- ZnAl2O4 spinel: vdW-DF2 bulk modulus 176 GPa; vs lab value: bulk modulus 201.7 GPa (gahnite, powder, isothermal, third-order Birch-Murnaghan, unusually high K' = 7.62)
- rock-salt CaO (space group Fm-3m): AM05 bulk modulus 111 GPa; vs lab value: bulk modulus 111 GPa (300 K)
- dolomite CaMg(CO3)2 (space group R-3): BEEF-vdW bulk modulus 84 GPa; vs lab value: bulk modulus 94.1 GPa (dolomite, single crystal, high-pressure single-crystal X-ray diffraction)
- spinel CdCr2Se4 (space group Fd-3m): rVV10 bulk modulus 67 GPa; vs lab value: bulk modulus 81 GPa (powder, 300 K, synchrotron XRD in helium)
- forsterite (Mg2SiO4): HSEsol bulk modulus 135 GPa; vs lab value: bulk modulus 129 GPa (olivine, 298 K)
- monoclinic Cu2GeS3 (space group Cc): HSE06+D3 bulk modulus 86 GPa
- PbF2 (space group Fm-3m): SCAN bulk modulus 81 GPa; vs lab value: bulk modulus 61 GPa (fluorite, mean cation polyhedral modulus, equals crystal's by symmetry)
- CeSn3 (space group Pm-3m): BEEF-vdW bulk modulus 53 GPa; vs lab value: bulk modulus 54.3 GPa (Cu3Au type)
- LiI (space group Fm-3m): PBEsol bulk modulus 23 GPa; vs lab value: bulk modulus 17.2 GPa (rock-salt)
- zinc-blende GaP (space group F-43m): r²SCAN0 bulk modulus 94 GPa; vs lab value: bulk modulus 88 GPa (zincblende)
- orthorhombic PbHfO3 (space group Pbam): RPBE bulk modulus 99 GPa; vs lab value: bulk modulus 142 GPa (orthorhombic perovskite)
- YAP (YAlO3): PET-OMat, Reuss's bound at 300 K, on a structure that the potential relaxed and DFT didn't bulk modulus 182 GPa; vs lab value: bulk modulus 192 GPa
- NiCr2O4 (space group Fd-3m): AM05 bulk modulus 193 GPa; vs lab value: NiCr2O4 (I41/amd): bulk modulus 183 GPa (powder, 300 K, synchrotron XRD in helium-loaded diamond-anvil cell)
- NaBrO3 (space group P2_13): revPBE bulk modulus 17 GPa; vs lab value: bulk modulus 30.9 GPa (single crystal, 298 K, from single-crystal elastic constants)
- WB4 (space group P6_3/mmc): r²SCAN, Reuss's bound at 300 K bulk modulus 285 GPa; vs lab value: WB4 (hexagonal hP10, P63/mmc): bulk modulus 262.5 GPa (single crystal, 295 K, single-crystal X-ray diffraction under pressure to 54 GPa)
- Ca2CuO3 (space group Immm): PBE+D3, Reuss's bound, as under hydrostatic pressure bulk modulus 114 GPa
- filled skutterudite LaRu4Sb12: LAK bulk modulus 89 GPa; vs lab value: bulk modulus 98 GPa
- pyrite-type PtSb2 (space group Pa-3): vdW-DF-cx bulk modulus 117 GPa
- diamond cubic Si (space group Fd-3m): revTPSS bulk modulus 94 GPa; vs lab value: bulk modulus 98 GPa (diamond)
- CoP3 (space group Im-3): r²SCANh bulk modulus 161 GPa; vs lab value: bulk modulus 152 GPa (skutterudite)
- rock-salt SrSe (space group Fm-3m): vdW-DF-cx bulk modulus 45 GPa; vs lab value: bulk modulus 43 GPa (NaCl type, mean cation polyhedral modulus, equals crystal's by symmetry)
- LiF (space group Fm-3m): BEEF-vdW bulk modulus 64 GPa; vs lab value: bulk modulus 64.3 GPa (B1 (rock salt), ultrasonic measurement)
- CoSb3 skutterudite: r²SCAN, Reuss's bound at 300 K bulk modulus 89 GPa; vs lab value: bulk modulus 95 GPa (skutterudite (CoAs3 type), powder, high-pressure XRD)
- Cr3Si (space group Pm-3n): rev-vdW-DF2 bulk modulus 255 GPa